First-principles data

[HSE06+D3] spinel In2HgS4: calculated direct band gap = 1.98 eV; vs expt.: smallest direct gap = 1.75 eV (optical reflection)
[PBE] Fe14Y2B (space group No. 136): atomic volume = 13 Å^3/atom; vs expt.: volume = 13.54 Å³/atom (diffraction)
[HSEsol] In2Te3 (space group No. 44): calculated direct band gap = 0.95 eV; vs expt.: In2Te3 (F-43m): smallest direct gap = 1.14 eV (298 K)
[PBE] Pb4V2O21Se6 (space group No. 43): lattice parameter a = 12.353 Å, unit-cell parameter b = 26.101 Å, cell parameter along the c axis = 13.601 Å; vs expt.: a = 12.215, b = 25.029, c = 13.015 Å (296 K, diffraction, on the paper's own axes)
[r2SCAN with independent particles and G0W0's gap] B1 LiCl, at the r²SCAN equilibrium geometry: high-frequency relative permittivity = 2.68; vs expt.: electronic permittivity = 2.78
[HSE06] B2 NiAl (space group Pm-3m): bulk modulus B_0 = 172 GPa; vs expt.: bulk modulus = 158 GPa
[BEEF-vdW] rock-salt PbTe (space group No. 225): isotropic shear modulus = 22.5 GPa, E_iso = 55.8 GPa, isotropic Poisson's ratio = 0.242, C11 = 96.9 GPa, C12 = 5.6 GPa, C13 = 5.6 GPa; vs expt.: shear modulus = 21.1 GPa (300 K, from measured sound speeds, ultrasonic pulse-echo), Young's modulus = 54.1 GPa (300 K, from measured sound speeds, ultrasonic pulse-echo), Poisson's ratio = 0.27 (cubic, 293 K, polycrystal average from single-crystal data), C11 = 107.95 GPa (altaite, 298 K), C12 = 7.64 GPa (single crystal, 303.2 K)
[BEEF-vdW] Ni5Pr (space group No. 191): lattice parameter a = 5.021 Å, cell parameter along the c axis = 4.005 Å; vs expt.: a = 4.95, c = 3.97 Å (Zn5Ca type)